DFT results

monoclinic MnBiTeO₆ (space group C2, No. 5) was studied in derived from a Pourbaix diagram (r²SCAN+U, with tabulated energies of ions and oxides), where its max. ΔG_pbx per Mn atom (pH 0, 1.23 to 1.8 V) equals 1.18 eV.